Simulation summary

Q: What does HSE06 hybrid DFT give for Rb₄ClBr₃ (#221)?
A: The mean atomic volume is 41.1 Å^3/atom.

Q: What does DFT (PBEsol) give for CsLiMgTe₂ (cesium lithium magnesium telluride) (#12)?
A: The mean atomic volume is 33.8 Å^3/atom.

As measured, CsCuO (Cmcm) has a volume of 25.60 Å³/atom (diffraction).
Q: What does WC give for CsCuO (cesium copper oxide) (#63)?
A: The mean atomic volume is 25.4 Å^3/atom.

Q: What does DFT (PBEsol) give for Ba₄SrTe₅ (barium strontium telluride) (#166) (+1.2% axial strain in the [0001] direction)?
A: The mean atomic volume is 40.8 Å^3/atom.

Q: What does DFT (PBEsol) give for Al₂AsSb (#160) (+1% axial strain in the [0001] direction)?
A: The mean atomic volume is 26.1 Å^3/atom.

Q: What does DFT (PBEsol) give for the Zr-W compound Zr₅W (#12)?
A: The mean atomic volume is 20.9 Å^3/atom.

Q: What does HSE03 give for the Ti-Mn compound Ti₄Mn (#87)?
A: The mean atomic volume is 15.6 Å^3/atom.

Q: What does HSEsol give for Al₃TaO₇ (aluminum tantalum oxide) (#20)?
A: The mean atomic volume is 9.8 Å^3/atom.